First-principles data

Calculations on CsRbLi2SSe in Amm2 with DFT (PBEsol) yield a computed band-gap energy of 1.8 eV.
Calculations on FeAu in R-3m with DFT (r2SCAN) (remark: doubtful) yield a mean magnitude of the group velocity on the Fermi surface of 4.253 10⁵ m/s.
Calculations on H4MnO2F2 in C2/m with hybrid DFT (HSE06) yield a computed band-gap energy of 4.7 eV.
With DFT (r2SCAN), we obtain for Li6PO5Cl in F-43m an average electron effective mass of 0.59 m_0.
With TM, we obtain for RhCo2Ni2Al5 in P4/mmm (remark: doubtful: the cell isn't fully relaxed) an electronic DOS in a window of about ±0.2 eV centered on the Fermi energy of 0.506 states/eV per atom.
Calculations on Pd3Fe4 in I4/mmm with DFT (PBEsol) yield a magnetization M of 1.8 μB/atom.
With rVV10, we obtain for SiF4 in C2/c ((001)-plane biaxial strain: -1%) (remark: doubtful) a hole conductivity effective mass (directional harmonic mean) of 6.978 m_0.
With DFT (PBEsol), we obtain for Zn2CuP2O8 in P-1 ((100)-plane biaxial strain: -3.6%) a magnetization M of 0.1 μB/atom.
With rVV10, we obtain for C10H5Cl2NO2 in P-1 (at 1 GPa) (remark: doubtful) an average electron effective mass of 5.38 m_0.
With vdW-DF-C09, we obtain for In2Ba3Se6 in I4/mmm a computed band-gap energy of 0.0 eV.
With hybrid DFT (HSE06), we obtain for Ba4Al6O12Te in I-43m (on the lattice of Sr4Al6O12Te) an average electron effective mass of 0.38 m_0.
With DFT (PBEsol), we obtain for Pb2GaFe5 in I4/mmm a formation energy of 0.4 eV atom⁻¹.
With HSE06+D3, we obtain for SO2 in Aea2 an average volume per atom of 19 Å3/atom. In experiments on it, the volume is 18.45 Å³/atom (143 K, diffraction).
With DFT (PBEsol), we obtain for AgIn2Cu3 in Amm2 an electronic DOS in a window of about ±0.2 eV centered on the Fermi energy of 0.247 states/eV per atom.
Calculations on NbCu2CoAl2 in Pmma (on the lattice of NbRu2CoAl2) with hybrid DFT (HSE06) yield a computed band-gap energy of 0.0 eV.
Calculations on U2O2Cl5 in Cmmm with TASK yield a largest atomic spin magnetic moment of 1.629 Bohr magnetons.